DFT results

InGa3As2Sb2 (space group Cmm2), Ge substituting for As, 12.5% Ge by r2SCAN => lattice parameter a 8.468 Å, unit cell dimension b 8.522 Å, cell parameter along the c axis 6.022 Å, average distance from the dopant site to its 4 nearest neighbors 2.502 Å, relative variation of the volume per atom -0.137 %
CdZnS2 (space group Pm), Se substituting for S (site 4 of 8), 1 in 16 by PBEsol => lattice parameter a 6.876 Å, unit cell dimension b 3.947 Å, cell parameter along the c axis 13.23 Å, average distance from the dopant site to its 4 nearest neighbors 2.551 Å, relative variation of the volume per atom 0.866 %
lithium orthoantimonate (space group P2/c), sulfur atom occupying an oxygen lattice site (6-fold site), 6.25% S by PBEsol => lattice parameter a 5.227 Å, unit cell dimension b 6.238 Å, cell parameter along the c axis 5.196 Å, average distance from the dopant site to its 6 nearest neighbors 2.322 Å, relative variation of the volume per atom 6.268 %
hexagonal GaInO3 by r2SCAN => lattice parameter a 3.329 Å, cell parameter along the c axis 12.07 Å [observed: a = 3.31, c = 12.039 Å (database record of J. Inorg. Nucl. Chem. 30)]
VNb3S6 (space group P6322) by PBEsol => lattice parameter a 5.720 Å, cell parameter along the c axis 12.00 Å
AlCd2AgS4 (space group I-42m), tin atom occupying an aluminum lattice site, 1 in 4 by r2SCAN => lattice parameter a 5.843 Å, cell parameter along the c axis 11.19 Å, average distance from the dopant site to its 4 nearest neighbors 2.543 Å, relative variation of the volume per atom 2.656 %
Pd2CuIn (space group P4/mmm), Li substituting for Cu, 1 in 8 by r2SCAN => lattice parameter a 4.070 Å, cell parameter along the c axis 3.692 Å, average distance from the dopant site to its 12 nearest neighbors 2.802 Å, relative variation of the volume per atom 0.274 %
V4N3 (space group I4/mmm) by r2SCAN => lattice parameter a 4.061 Å, cell parameter along the c axis 7.959 Å, density ρ 6.219 g/cc, mean nearest-neighbour (NN) spacing 2.006 Å, minimum distance between any two atoms 1.990 Å
dilithium chromate (space group R-3) by HSE06 => lattice parameter a 13.99 Å, cell parameter along the c axis 9.334 Å [observed: a = 14.005, c = 9.405 Å (phenacite structure, X-ray diffraction)]
wurtzite beryllium selenide by r2SCAN => lattice parameter a 3.643 Å, cell parameter along the c axis 6.011 Å, density ρ 4.229 g/cc, mean nearest-neighbour (NN) spacing 2.236 Å, average distance d_avg from Se to the 4 nearest atoms 2.239 Å [observed: BeSe (sphalerite, F-43m): density 4.315 g/cm³]
WV2O6 (space group P42/mnm) by r2SCAN => lattice parameter a 4.621 Å, cell parameter along the c axis 8.865 Å [observed: a = 4.621, c = 8.896 Å (diffraction)]
CoPtNiSi3 (space group R3m) by r2SCAN => lattice parameter a 3.719 Å, cell parameter along the c axis 20.25 Å, density ρ 8.155 g/cc, mean nearest-neighbour (NN) spacing 2.304 Å, minimum distance between any two atoms 2.201 Å
neptunia (space group Fm-3m), lanthanum atom occupying a neptunium lattice site, 1 in 8 by PBEsol => lattice parameter a 5.353 Å, average distance from the dopant site to its 8 nearest neighbors 2.427 Å, relative variation of the volume per atom 1.476 %
CdMg5S6, slab model of the (010) surface, about 11 Å thick ({110} on the underlying cubic axes) by PBEsol => lattice parameter a 6.400 Å, unit cell dimension b 6.401 Å, mean nearest-neighbour (NN) spacing 2.501 Å, thickness between the outermost atoms 9.462 Å
Zn4HgMgTe6 (space group P3m1), aluminum atom occupying a zinc lattice site (site 2 of 4), 25% Al by r2SCAN => lattice parameter a 4.502 Å, cell parameter along the c axis 21.32 Å, average distance from the dopant site to its 4 nearest neighbors 2.678 Å, relative variation of the volume per atom 2.083 %
ScCeSi (space group I4/mmm) by PBEsol => lattice parameter a 4.173 Å, cell parameter along the c axis 15.57 Å, density ρ 5.222 g/cc, mean nearest-neighbour (NN) spacing 2.914 Å, minimum distance between any two atoms 2.837 Å [observed: a = 4.295, c = 15.78 Å (Ca2As type)]